Simulation summary

Formula & Symmetry & System & Functional & Remark & Result & experiment \\
\hline
Ca-Y-In compound CaYIn6 & No. 123 & Y-site Hf (HfY), 1 in every 4 substituted & PET-MAD-S 1.6 (machine-learned potential) & - & energy of substitution 1.49 eV & - \\
Fe3Co3Ni2 & R-3m & Pt substituting for Ni, 25% Pt & r2SCAN & - & near-Fermi-level density of states (DOS, window half-width ≈ 0.4 eV) 0.895 states/eV per atom; spin polarization near the Fermi level -70.19 %; total spin moment per cell 30.99 Bohr magnetons; highest spin moment of any atom 3.020 Bohr magnetons & - \\
cubic perovskite BaNbO3 & Pm-3m & Al substituting for Nb, 1 in 7 & PET-MAD-S 1.6 (machine-learned potential) & - & energy of substitution -0.78 eV & - \\
In5As3S3 & No. 6 & neutral In-site vacancy (VIn) (next to 3 As and 1 S), 33-atom supercell, elemental reference states & PET-OMat-S+D3(BJ) (machine-learned potential) & - & ΔEf 2.99 eV & - \\
Ho-Pt compound HoPt2 & No. 227 & - & r2SCAN & - & near-Fermi-level density of states (DOS, window half-width ≈ 0.4 eV) 1.784 states/eV per atom; spin polarization near the Fermi level -67.56 %; highest spin moment of any atom 3.491 Bohr magnetons & - \\
potassium sodium palladium sulfide KNaPdS2 & No. 36 & - & r2SCAN+D3(BJ)+SOC & doubtful & hole effective mass (harmonic mean over directions) 2.401 m₀ & - \\
tricalcium silicate & No. 186 & O-site Cl (ClO) (site 3 of 3), 1 in every 20 substituted & r2SCAN & - & total spin moment per cell 1 Bohr magnetons; highest spin moment of any atom 0.073 Bohr magnetons & - \\
tetragonal strontium titanate & - & Sr-site In (InSr), 1 in every 8 substituted & MS-B86bl & doubtful: the cell's symmetry or starting geometry may have kept it from a lower structure & calculated largest spacing between adjacent energy levels near the Fermi level 2.571 eV; calculated gap between the highest occupied and lowest unoccupied levels 0.000 eV & undoped SrTiO3 (perovskite, I4/mcm): band gap 3.22 eV (single crystal, 8 K, photoluminescence) \\
L12 Co3Ta & No. 221 & Co-site Sb (SbCo), 1 in every 24 substituted & vdW-DF-cx & - & near-Fermi-level density of states (DOS, window half-width ≈ 0.4 eV) 0.927 states/eV per atom & - \\
ordered Hf0.5Zr0.5Si(110) surface & No. 123 & 5.3 Å slab & r2SCAN & doubtful & near-Fermi-level density of states (DOS, window half-width ≈ 0.2 eV) 0.353 states/eV per atom & - \\
copper antimony disulfide(110) surface & No. 15 & 14.7 Å slab & SOGGA & doubtful: it includes the strain energy of another functional's geometry & surface energy per unit area -0.04 J/m2 & - \\
VNiGa & P63/mmc & (10-10) surface, 10.7 Å film & r2SCAN+SOC & - & near-Fermi-level density of states (DOS, window half-width ≈ 0.2 eV) 0.900 states/eV per atom & - \\